* NbTaCN (space group P-6m2): WC energy of formation -0.81 eV/atom
* Al2Pd (space group Fm-3m), ε_biax = +3.6% in the (001) plane, all other strains zero: MEAM (force field) lowest optical phonon at the zone centre (negative if imaginary) 181.6 cm⁻¹
* Ru2Nb2TaN5 (space group P3m1): GGA-PBEsol density 10.19 g/cm³, mean distance to the nearest neighbour 2.157 Å, lattice constant a 2.925 Å, lattice constant c 14.06 Å, mean distance from the Ru site to its 6 nearest neighbours 2.253 Å
* Zr2AuZn (space group P4/mmm): r²SCAN density of states within about 0.2 eV of the Fermi level 0.937 states/eV per atom, mean Fermi velocity 3.667 10⁵ m/s, Drude plasma energy (mean over directions) 5.105 eV, Drude plasma energy (in the basal plane) 5.339 eV, Drude plasma energy (along c) 4.601 eV, resistivity times mean free path, ρλ (mean over directions) 9.672 10⁻¹⁶ Ω m²
* Mo2WS2Se4 (space group Cm), uniaxial strain ε = -1.2% along [010]: rVV10 volume 20.3 Å³/atom
* AlInCu2TeSe3 (space group P1): r²SCAN mean electron mass 0.10 m_e
* double perovskite TaScBa2O6 (space group Fm-3m): r²SCAN volume 14.0 Å³/atom
* VNi2AgS4 (space group P-42m), uniaxially strained by +2.4% along [110], zero transverse strain: r²SCAN net moment 0.25 μB/atom
* Zn3BeSTe3 (space group R3m): PET-MAD-S 1.6 (machine-learned potential) shear modulus (Hill average) 30.55 GPa, Young's modulus (Hill average) 77.43 GPa, elastic constant C11 102.8 GPa, elastic constant C12 35.62 GPa, elastic constant C13 28.29 GPa, elastic constant C33 109.3 GPa
* NbSi2 (space group Cmcm): HSE06 volume 14.8 Å³/atom; vs lab value: NbSi2 (P6222): volume = 14.60 Å³/atom (diffraction)
* Zn4Ca3BaGe4 (space group C2/m), uniaxially strained by -2.4% along [001], zero transverse strain: HSE06 theoretical band gap 0.00 eV
* Ru2MoNb3 (space group Cmmm), (001)-plane biaxial strain: +1.5%: LAK density of states within about 0.2 eV of the Fermi level 0.616 states/eV per atom
* delta′-NbN: GGA-PBEsol resistivity from phonons at 300 K (in the basal plane) 15.82 μΩ cm, resistivity from phonons at 300 K (along c) 12.69 μΩ cm, electron-phonon coupling constant λ 0.186, electrons' mean free path at 300 K 15.44 nm; vs lab value: NbN (phase not stated): resistivity = 78 μΩ cm, resistivity = 58 μΩ cm, electron–phonon coupling constant = 0.95 (femtosecond pump-probe reflectivity)
* B4AlPSb4 (space group R3m): HISS density of states within about 0.2 eV of the Fermi level 0.095 states/eV per atom
* TlCs4F5 (space group I4): GGA-PBEsol (remark: doubtful: two programs disagree under PBEsol) mean electron mass 1.68 m_e
* BiPtS (space group P213): r²SCAN Poisson's ratio (Hill average) 0.345, longitudinal speed of sound in a polycrystal 3.688 km/s, transverse speed of sound in a polycrystal 1.795 km/s, elastic Debye temperature 216.2 K